Simulation summary

rhombohedral In₄NAs₃ (R3m), +2.4% isotropic strain within the (10-10) plane by GFN1-xTB (tight binding) → mean atomic volume 25.1 Å³ per atom
tetragonal ordered Hf₀.₈Zr₀.₂N (I4/m), +0.8% isotropic strain within the (001) plane by r2SCAN → mean atomic volume 11.7 Å³ per atom
SiCO4 (Cmmm), at 2 GPa by MACE-MPA-0+D3(BJ) (machine-learned potential) (remark: doubtful: it relaxed to a cell whose proportions differ from the given one's by over 8%) → mean atomic volume 8.1 Å³ per atom
TiVO3 (R-3) by PBE (remark: not the ground state) → mean atomic volume 10.3 Å³ per atom
hexagonal GaN (P6₃/mmc), under an applied pressure of 10 GPa by SCAN → mean atomic volume 10.6 Å³ per atom; vs lab value: GaN (P63mc) at ambient pressure: volume 11.52 Å³/atom (diffraction)
ZrTi3Si4 (Pm) by LDA → mean atomic volume 14.9 Å³ per atom
monoclinic ordered Sn₀.₁Si₀.₄Ge₀.₅ (Cm), uniaxial [010] strain of +0.75% by PBEsol → mean atomic volume 22.6 Å³ per atom
rhombohedral ZnTe (R3m) by LDA → mean atomic volume 26.7 Å³ per atom; vs lab value: ZnTe (F-43m): volume 28.22 Å³/atom (diffraction)
cubic Li₄Nb₃Ti (Im-3m) by PBE → mean atomic volume 15.4 Å³ per atom
orthorhombic TaTlLiP₃ (Ama2) by PET-MAD-S 1.6 (machine-learned potential) → mean atomic volume 21.3 Å³ per atom
rhombohedral MoV₃O₆ (R3), +2.4% isotropic strain within the (0001) plane by PBEsol (remark: doubtful: it relaxed to a cell whose proportions differ from the given one's by over 8%) → mean atomic volume 9.9 Å³ per atom
Ca3ZrCAs2 (P-6m2) by r2SCAN → mean atomic volume 24.4 Å³ per atom
orthorhombic ordered Zr₀.₁₂₅Hf₀.₈₇₅Si (Pmmm), under an applied pressure of 8 GPa by r2SCAN → mean atomic volume 16.4 Å³ per atom
tetragonal ZnPdSrGe₂ (I-4m2), uniaxial [100] strain of -1.5% by PBE → mean atomic volume 20.2 Å³ per atom
monoclinic ordered LiGa₀.₅Al₀.₅O₂ (C2/m) by PET-OMAD-S+D3(BJ) (machine-learned potential) → mean atomic volume 8.2 Å³ per atom
trigonal SiSSe (P3m1) by r2SCAN+rVV10 → mean atomic volume 19.9 Å³ per atom
tetragonal HgPbSe₂ (P-4m2) by RPBE → mean atomic volume 37.2 Å³ per atom
orthorhombic Ga₈Ca₃ (Immm), +2% isotropic strain within the (001) plane by PET-OMat-S (machine-learned potential) → mean atomic volume 22.8 Å³ per atom
tetragonal ordered CuMnAs₀.₅P₀.₅ (P4mm) by SevenNet-l3i5 (machine-learned potential) (remark: not the ground state) → mean atomic volume 13.0 Å³ per atom
hexagonal WTaSe₄ (P-6m2), +1.5% isotropic strain within the (0001) plane by rev-vdW-DF2 → mean atomic volume 21.9 Å³ per atom
Zr₂CS MAX phase (P6₃/mmc), under an applied pressure of 7.5 GPa by SCAN → mean atomic volume 14.8 Å³ per atom; vs lab value: Zr2CS (P63/mmc) at ambient pressure: volume 15.12 Å³/atom (diffraction)
Na2TaNbO6 (R3) by MACE-MPA-0 (machine-learned potential) → mean atomic volume 13.4 Å³ per atom
tetragonal Al₂CuPt (P4/mmm) by PBE → mean atomic volume 14.1 Å³ per atom
AsNbO4 (P-1) by MACE-MPA-0 (machine-learned potential) → mean atomic volume 14.4 Å³ per atom